Computed values

CoCuPd8 (space group Cmmm) by SOGGA => magnetic moment 0.42 Bohr magnetons per atom
tetragonal Mg-Cu-Ga compound MgCu2Ga (space group No. 123) by LDA => calculated E_gap 0.00 eV
rhombohedral Cd4SSe2Te (space group No. 160) by HSE => mean atomic volume 29.6 A^3/atom
orthorhombic Cu2GeS2Se (space group No. 44), (001) biaxial strain, ε∥ = +1%, ε⊥ = 0 by GGA-PBEsol (remark: without LO-TO splitting) => highest Γ-point phonon frequency 365 cm^-1
trigonal AsCl6MgTl (space group No. 149) by rVV10+SOC => frequency of the lowest Γ-point optical mode (negative values denote imaginary frequencies) 34.34 cm^-1
ε-FeSi-type NiSi, uniaxially strained by +2.4% along [111], zero transverse strain by HSE => calculated E_gap 0.00 eV; vs experiment: unstrained NiSi (Pnma): band gap = 0 eV (a metal, no gap)
Pt2Mo-type VNi2 (space group Immm) by HSE => calculated E_gap 0.00 eV
orthorhombic strontium zinc oxide (SrZn2O3) (space group No. 71), (001) biaxial strain, ε = -3% by r²SCAN => mean atomic volume 12.0 A^3/atom
tetragonal magnesium mercury zinc telluride (MgHg2ZnTe4) (space group No. 115) by HSE => mean atomic volume 33.3 A^3/atom
trigonal hafnium titanium tin carbide (HfTiSn2C4) (space group No. 156), (11-20) biaxial strain, ε∥ = -3%, ε⊥ = 0 by GGA-PBEsol (remark: doubtful) => low-frequency dielectric constant 18.1
tetragonal Ba2GeO4 (space group No. 139), -1% [001] uniaxial strain by HSE => unit-cell edge length a 3.993 angstrom, unit cell dimension c 12.91 angstrom, density 6.638 g/cm^3, average nearest-neighbour interatomic distance 2.142 angstrom, shortest O–neighbor distance in the first coordination shell 1.854 angstrom, largest O–ligand distance in the first coordination shell 1.996 angstrom; vs experiment: unstrained Ba2GeO4 (orthorhombic, Pnma): density = 5.71 g/cm³
Mg3NSb (space group Pm-3m) by GGA-PBEsol => Poisson's ratio (Hill) 0.194, longitudinal acoustic velocity (polycrystalline average) 6.329 km/s, aggregate shear-wave velocity VS 3.900 km/s, θD from elastic constants 504.8 K
Mo4Rh (space group R-3m) by optB86b-vdW => DOS near EF (about ±0.2 eV) 1.072 states/eV per atom
Al4PAs3 (space group I-42m) by GFN1-xTB (tight binding) => Hill-averaged shear modulus GH 30.70 GPa, Young's modulus (Voigt–Reuss–Hill average) 80.10 GPa, elastic tensor component C11 94.58 GPa, elastic tensor component C12 55.12 GPa, elastic tensor component C13 55.43 GPa, elastic tensor component C33 93.58 GPa
CoAuNi (space group I4mm) by SCAN (remark: doubtful: it includes the strain energy of another functional's geometry) => formation enthalpy 0.07 eV atom⁻¹
kesterite Ag2SnTe4Zn by N12 => formation enthalpy -0.19 eV atom⁻¹